Task: estimate the DFT (r2SCAN) result for GaTiF6 [R-3].
Answer: volume 12.5 Å³ per atom

Q: What does r2SCAN+U give for K2CrCl4 [P4/mmm]?
A: The volume is 30.0 Å³ per atom.

Task: estimate the DFT (PBE) result for CaAl<sub>2</sub>C<sub>2</sub> [P-3m1].
Answer: volume 13.1 Å³ per atom

Task: estimate the r2SCAN+U result for iron sesquioxide (Fe<sub>2</sub>O<sub>3</sub>) [P4<sub>2</sub>/ncm].
Answer: volume 16.0 Å³ per atom
When Fe2O3 (R-3c) is measured, the volume is 10.06 Å³/atom (diffraction).

Task: estimate the r2SCAN+rVV10 result for F8 Li2 U1 [P1̄, #2] (no spin).
Answer: volume 12.2 Å³ per atom

Q: What does r2SCAN+rVV10 give for Re<sub>3</sub>Te<sub>4</sub>Br [P-1]?
A: The volume is 26.5 Å³ per atom.

Task: estimate the DFT (PBE) result for bismuthyl bromide (BiOBr) [C2/m].
Answer: volume 24.1 Å³ per atom
In experiments on BiOBr (P4/nmm), the volume is 20.64 Å³/atom (diffraction).

Q: What does DFT (r2SCAN) give for BaAuCd [P6<sub>3</sub>/mmc]?
A: The volume is 30.5 Å³ per atom.

Task: estimate the DFT (r2SCAN) result for AgMnCl<sub>3</sub> [R3c].
Answer: volume 22.1 Å³ per atom

Q: What does r2SCAN+U+rVV10 give for Rb<sub>2</sub>Mn<sub>2</sub>Pd<sub>3</sub>Br<sub>12</sub> [P2<sub>1</sub>/m]?
A: The volume is 31.2 Å³ per atom.

Task: estimate the r2SCAN+rVV10 result for RbLiSiP<sub>2</sub> [P2<sub>1</sub>/c].
Answer: volume 22.3 Å³ per atom

Q: What does DFT (r2SCAN) give for Ag2BaF4 [P4/mmm]?
A: The volume is 19.3 Å³ per atom.